DFT results

r²SCANh gives LiSrN (space group Pnma) an average volume per atom of 16.4 Å³ per atom.

r2SCAN meta-GGA predicts that CsBH4 (space group F-43m) has an average volume per atom of 16.4 Å³ per atom.

r2SCAN meta-GGA gives TaZn (space group Pm-3m) an average volume per atom of 15.7 Å³ per atom.

Experimentally, LiRuGa2 (Fm-3m) has a volume of 14.03 Å³/atom (diffraction). rev-vdW-DF2 gives LiRuGa2 (space group Fm-3m) an average volume per atom of 13.8 Å³ per atom.

r²SCAN+rVV10 gives Ag2CdSe2 (space group Cmc21) an average volume per atom of 26.8 Å³ per atom.

r2SCAN meta-GGA predicts that Y2FeAl3 (space group R-3m) has an average volume per atom of 19.4 Å³ per atom.

r²SCAN+rVV10 predicts that W2O5Cl2 (space group C2/c) has an average volume per atom of 17.6 Å³ per atom.

When ScP (Fm-3m) is measured, the volume is 18.74 Å³/atom (diffraction). r2SCAN meta-GGA gives zincblende ScP an average volume per atom of 26.0 Å³ per atom.

r²SCAN+U gives HgVO3 (space group Pnma) an average volume per atom of 11.1 Å³ per atom.

r²SCAN+U predicts that KNaNi2F6 (space group Fm-3m) has an average volume per atom of 12.6 Å³ per atom.

r2SCAN meta-GGA predicts that Li2Ni3H4 (space group I4/mmm) has an average volume per atom of 6.8 Å³ per atom.

r2SCAN meta-GGA gives Cr3BC (space group Cmcm) an average volume per atom of 9.3 Å³ per atom.

r²SCAN+U gives Co(BF4)F (space group C2/c) an average volume per atom of 12.8 Å³ per atom.

HSE06 hybrid DFT gives TlCuSe (space group P4/nmm) an average volume per atom of 24.2 Å³ per atom.

r²SCAN+rVV10 predicts that K2PtO2 (space group Immm) has an average volume per atom of 16.8 Å³ per atom.

r²SCAN+U gives La2CrO4 (space group I4/mmm) an average volume per atom of 14.7 Å³ per atom.

r2SCAN meta-GGA predicts that CsKCoF6 (space group F-43m) has an average volume per atom of 17.6 Å³ per atom.

DFT-LDA predicts that Ti4TaTc4 (space group I4mm) has an average volume per atom of 14.5 Å³ per atom.

r2SCAN meta-GGA gives Ba2BC2N2(CN) (space group Cm) an average volume per atom of 19.1 Å³ per atom.

r²SCAN+U gives BaLaNiO4 (space group I4mm) an average volume per atom of 13.9 Å³ per atom.

In experiments on LiBF4 (P3121), the volume is 12.67 Å³/atom (200 K, diffraction). r²SCAN0 predicts that LiBF4 (space group I-4) has an average volume per atom of 15.0 Å³ per atom.

r2SCAN meta-GGA predicts that ThPt2B2C (space group I4/mmm) has an average volume per atom of 13.3 Å³ per atom.

r2SCAN meta-GGA predicts that V2CN (space group P4/mmm) has an average volume per atom of 8.9 Å³ per atom.

r²SCAN+U gives cubic perovskite AgNiF3 (space group Pm-3m) an average volume per atom of 12.3 Å³ per atom.

r2SCAN meta-GGA gives NaTiO2F (space group Pnma) an average volume per atom of 11.1 Å³ per atom.

r2SCAN meta-GGA predicts that Ti7Nb9 (space group P-43m) has an average volume per atom of 17.8 Å³ per atom.

r2SCAN meta-GGA predicts that CaMg3Mn2N4 (space group P3m1) has an average volume per atom of 12.1 Å³ per atom.

r2SCAN meta-GGA gives Pm4Lu2O9 (space group Cm) an average volume per atom of 14.5 Å³ per atom.

In experiments on RbI (Fm-3m), the volume is 49.47 Å³/atom (diffraction). r²SCAN+rVV10 gives CsCl-type RbI an average volume per atom of 41.7 Å³ per atom.

Measurements on EuAsO4 (I41/amd) find a volume of 13.62 Å³/atom (295 K, diffraction). r²SCAN+rVV10 predicts that EuAsO4 (space group I41/a) has an average volume per atom of 12.1 Å³ per atom.

DFT (PBE) gives PrZn2 (space group Imma) an average volume per atom of 22.0 Å³ per atom.

DFT (PBE) predicts that HoTaOs2 (space group Fm-3m) has an average volume per atom of 17.5 Å³ per atom.